First-principles data

Task: estimate the hybrid DFT (HSE06) result for LaMnCrO₆ (space group P-31c, No. 163).
Answer: computed band gap 1.99 eV

Task: estimate the DFT (r2SCAN) result for V₂Ga (space group Pnma, No. 62).
Answer: cell volume per atom 14.0 Å3/atom

Task: estimate the DFT (r2SCAN) result for Ca₂AgAuP₂ (space group P-6m2, No. 187).
Answer: formation enthalpy -0.93 eV/atom

Q: What does r2SCAN+U give for MnSnF₆ (space group P312, No. 149)?
A: The cell volume per atom is 13.7 Å3/atom.
In the lab, MnSnF6 (R-3) shows a volume of 14.93 Å³/atom (diffraction).

Q: What does DFT (r2SCAN) give for Gd₂CoSi₂ (space group C2/m, No. 12)?
A: The unscreened Drude plasma energy is 2.26 eV, the minimum unscreened ħω_p over polarizations is 1.69 eV, the energy of the lowest plasmon mode is 15.52 eV, the solar absorptivity of the opaque material is 52 %, the luminous transmittance of a 10 nm thick film is 28 % and the hyperbolic window width is 0.00 eV.

Task: estimate the DFT (r2SCAN) result for Mg2AgBi (space group P4/mmm).
Answer: electric field gradient (EFG) Vzz at bismuth nuclei -15.7 ×10²¹ V/m², ηQ(Bi) 0.00, unsigned quadrupole coupling constant (QCC) of Bi 160 MHz and highest zero-field quadrupole resonance frequency of the Bi nuclei 26.7 MHz

Q: What does hybrid DFT (HSE06) give for CaMg₅Sb₄ (space group P-3m1, No. 164)?
A: The computed band gap is 0.82 eV.

Q: What does DFT (r2SCAN) give for Ca₃RhZn₃ (space group C2/m, No. 12)?
A: The rhodium 4d occupation number per atom is 9.0, the Rh 4d-band center vs. EF (occupied states) is -2.02 eV, the zinc 3d occupation number per atom is 10 and the Zn 3d-band center vs. EF (occupied states) is -7.27 eV.